Calculated properties

Pb₂CdPd₅Mg₂ [No. 99] was studied in r²SCAN, where its net spin moment equals 0.00 Bohr magnetons per atom. Within HSE, TiNF [No. 59] is found to have a calculated Eg^dir of 1.71 eV. A15 SnTa₃ was studied in r²SCAN, where its ρ equals 14.82 g/cc, its energy above the convex hull of competing phases equals -80 meV/atom, its cohesive energy equals 6.87 eV per atom and its Fermi-level density of states equals 1.21 per eV per atom. ScZn12 [I4/mmm] was studied in r2SCAN+rVV10, from the Fermi surface, where its directionally averaged Drude plasma energy equals 5.80 eV. HgMo3Te2Se4 [P-6m2] was studied in r2SCAN+rVV10, where its calculated Eg^dir equals 1.32 eV. Within r²SCAN, Ti₂AsN [No. 194] is found to have a ρ of 5.98 g/cc, a cohesive energy of 5.69 eV per atom and a Fermi-level density of states of 0.306 per eV per atom. Within r²SCAN, SnHfSr₂O₆ [No. 14] is found to have an average volume per atom of 13.5 A^3/atom. Within GGA-PBEsol, InPd₅Br [No. 123] is found to have a ρ of 10.05 g/cc and a Fermi-level density of states of 0.79 per eV per atom. Within PET-MAD, harmonic (on a structure that the potential relaxed and DFT didn't), rock-salt CdTe (element: Te) is found to have a lowest zone-center optical phonon frequency (MLIP, imaginary shown as negative) of 65 cm-1, a maximum phonon frequency at Γ from a machine-learned interatomic potential (no NAC) of 65 cm-1, a lowest vibrational wavenumber among modes that double the unit cell (machine-learned force field, negative when imaginary) of 27 cm-1, a largest imaginary phonon frequency from a machine-learning potential (given as negative, 0 if none) of 0 cm-1, an upper limit of the phonon spectrum predicted by an ML potential of 125 cm-1 and a MLIP-predicted mean phonon wavenumber of 75 cm-1. Measurements on CdTe (F-43m) find a highest zone-centre phonon of 141 cm⁻¹ (Raman scattering). Li2PdPt [P-6m2] (wavelength: 633, thickness: 10) was studied in r²SCAN, where its minimum plasma frequency over polarization directions equals 3.33 eV, its reflectivity R(λ = 633 nm) equals 59 %, its −ε1/ε2 at 633 nm equals 0.81, its L* value equals 80, its CIELAB red–green component equals 0.00 and its b* color value (+ yellow, − blue) equals 2. Within Boltzmann equation in r2SCAN, SrBeF4 [Pna21] (temperature: 300) is found to have an orientationally averaged κ_lat at 300 K from r2SCAN of 1.14 W/m·K, a minimum over directions of the lattice thermal conductivity κl at 300 K from r2SCAN Boltzmann transport of 1.08 W/m·K, a κL anisotropy (max/min) at 300 K from the r²SCAN phonon BTE of 1.12, a mean relative phonon linewidth at 300 K (BTE, r2SCAN) of 5.9 % and a ratio of coherence conductivity κc to total lattice thermal conductivity κL at 300 K (BTE with the r2SCAN functional) of 43 %. Within r2SCAN+rVV10, TaIn₂Se₂ [No. 160] is found to have a net spin moment of 0.00 Bohr magnetons per atom. Within r2SCAN+rVV10, PdNa₂Cl₆ [No. 162] is found to have a formation energy of -1.22 eV per atom. OsAsTe [No. 14] was studied in r²SCAN, where its net spin moment equals 0.00 Bohr magnetons per atom. YAu2ScO4 [P2/m] was studied in r2SCAN+rVV10, where its average volume per atom equals 14.9 A^3/atom. Within Boltzmann transport with scattering in proportion to the density of states (r2SCAN's bands fitted to HSE06's, with spin-orbit coupling), CuNaH₂ [No. 122] (temperature: 600, bands: hse06, doping: 21) is found to have an n-type Seebeck coefficient S (n = 10²¹ cm⁻³, T = 600 K, τ⁻¹ ∝ DOS) of -54 μV/K and a Seebeck coefficient α with DOS-proportional scattering at a p-type doping level of 10²¹ cm⁻³ and 600 K of 28 μV/K.